Calculated properties

Calculations on Sc₂HfTi₆ [No. 191] (start: r²SCAN) with G0W0@r2SCAN yield a G0W0 electron lifetime at 2 eV of 4.9 fs, an inelastic mean free path (IMFP) of 2 eV electrons from G₀W₀ of 0.9 nm, a G0W0 quasiparticle lifetime of holes 2 eV below the Fermi level of 1.9 fs, an inelastic scattering length of holes at 2 eV in the G0W0 approximation of 0.5 nm and an inelastic mean free path (IMFP) of 5 eV electrons from G₀W₀ of 0.2 nm.
With r2SCAN meta-GGA, we obtain for TiB₂O₅ [No. 14] a volumetric mass density of 3.91 g/cm3, a ΔE vs. competing phases of 85 meV per atom and a cohesive energy per atom of 6.66 eV per atom.
With r2SCAN meta-GGA, we obtain for tetragonal InTe [No. 140] a volumetric mass density of 6.04 g/cm3 and a cohesive energy per atom of 2.72 eV per atom. In experiments on InTe (I4/mcm), the density is 6.29 g/cm³ (tetragonal).
With r2SCAN+D4, we obtain for Li₂Te [No. 194] a volumetric mass density of 3.42 g/cm3 and a ΔE vs. competing phases of 111 meV per atom. In experiments on Li2Te (fluorite, Fm-3m), the density is 3.39 g/cm³ (X-ray).
With r2SCAN+rVV10, for the best-conducting or the mean polarisation, we obtain for Ge3Te2Se6 [Cccm] a photon energy at which the imaginary part of the interband dielectric function reaches 1 (highest-conductivity polarization or polarization average) of 0.49 eV and an energy of the first plasmon for the polarisation of highest conductivity or averaged over polarisations of 1.75 eV.
Calculations on Cs₃Ag [No. 193] with r2SCAN meta-GGA yield a volumetric mass density of 2.41 g/cm3, a ΔE vs. competing phases of 69 meV per atom, a cohesive energy per atom of 1.16 eV per atom and a total density of states (TDOS) at EF of 0.88 per eV per atom.
Calculations on epsilon-Fe₂O₃ with r2SCAN+U yield a bulk modulus B0 of 185 GPa. Experimentally, Fe2O3 (epsilon, orthorhombic, Pna21) has a bulk modulus of 173 GPa (nanostructure, synchrotron powder XRD in diamond anvil cell).
Calculations on Cs₃GaOS₂ [No. 14] with r2SCAN meta-GGA yield a bulk modulus B0 of 21 GPa.
With r2SCAN meta-GGA, we obtain for NbO2 [I41/amd] a polarization-dependent reflectance difference (633 nm) of 44 points, a mean interband contribution to Im ε between 800 and 2500 nm of 1.6, an average C_abs/V of a small sphere in water (λ = 700–1350 nm) of 3.4 μm² per μm³ and an average C_abs/V of a small sphere in water (λ = 400–700 nm) of 43.1 μm² per μm³.
With r2SCAN meta-GGA, we obtain for HfNb₂C₂ [No. 71] a volumetric mass density of 9.28 g/cm3, a ΔE vs. competing phases of 45 meV per atom, a cohesive energy per atom of 7.63 eV per atom and a total density of states (TDOS) at EF of 0.27 per eV per atom.
Calculations on AsTe₃ [No. 166] with r2SCAN+rVV10 yield a bulk modulus B0 of 62 GPa.
With r2SCAN meta-GGA, we obtain for ZnGaPS [Pmm2] an elastic shear modulus of 44 GPa and a modulus of elasticity of 112 GPa.
Calculations on Sn₂Sb₂Te₂Se₃ [No. 164] with r2SCAN meta-GGA yield an E_f of -0.29 eV per atom.
With G0W0@r2SCAN (with r2SCAN's spin-orbit coupling added), we obtain for Ca₂SiTeO₇ [No. 74] a minimum vertical band gap from one-shot GW with spin-orbit coupling of 5.47 eV and a theoretical energy difference between the lowest direct and fundamental quasiparticle gaps (G₀W₀ including spin–orbit coupling) of 0.41 eV.
Calculations on 2H-BaNiO₃ [No. 194] with r2SCAN, harmonic yield a min ω_opt(Γ) (r2SCAN, < 0 if imaginary) of 32 cm^-1, a highest q = 0 phonon frequency from the analytic part of the r2SCAN dynamical matrix of 648 cm^-1, a r2SCAN minimum phonon frequency ω_min over cell-doubling modes (< 0 if imaginary) of -19 cm^-1, a r²SCAN minimum phonon frequency (negative if imaginary, otherwise set to 0) of -21 cm^-1 and a max. phonon freq. (r2SCAN) of 660 cm^-1.
Calculations on Rb₄Mg₃Hg₃Te₈ [No. 5] with r2SCAN+rVV10 yield a volumetric mass density of 5.24 g/cm3, a ΔE vs. competing phases of 7 meV per atom and a cohesive energy per atom of 2.61 eV per atom.
With HSE06 hybrid DFT, we obtain for SiP [R3m] a Nv*K* (electrons, HSE06) of 7.4, an effective mass m* of electrons along the axis of smallest mass from the HSE06 hybrid functional of 0.24 mₑ, a HSE06 electron effective mass along the heaviest direction of 0.85 mₑ, a smallest HSE06 direct gap between the first and second conduction bands near the band edge of 0.83 eV, an assured HSE06 conduction-band complexity factor of 7.4 and an assured m*_DOS,e (HSE06) of 1.21 mₑ.
With HSE06 hybrid DFT, we obtain for CsKSn₂Sb₂ [No. 156] a theoretical minimum direct energy gap of 0.67 eV.
Calculations on BeB₃₈As₃₈Te(0001) surface [No. 143] with r2SCAN meta-GGA (remark: may be polar) yield an E_surf of 2.04 J/m².
With r2SCAN meta-GGA, we obtain for Tl2GaAlTe4 [I-42m] a volumetric mass density of 6.61 g/cm3, a ΔE vs. competing phases of 1 meV per atom and a cohesive energy per atom of 2.97 eV per atom.
With r2SCAN+rVV10, we obtain for TlBF4 [Pnma] an E_f of -2.84 eV per atom.
Calculations on Sc₂CF [No. 166] with DFT (PBEsol) yield an elastic shear modulus of 67 GPa and a modulus of elasticity of 165 GPa.
Calculations on Mg₃Pd₅Cu [No. 107] (spin-orbit: if heavy) with phonons alone in r2SCAN, at 300 K yield a resistivity due to phonon scattering at 300 K, calculated with the r2SCAN functional and any correction for spin-orbit interaction of 4.72 micro-ohm cm and an electronic mean free path ℓ at T = 300 K from r²SCAN, with any spin–orbit coupling correction included of 28.5 nm.
With r2SCAN+U, we obtain for Ag2TiO3 [P-1] an E_f of -1.74 eV per atom.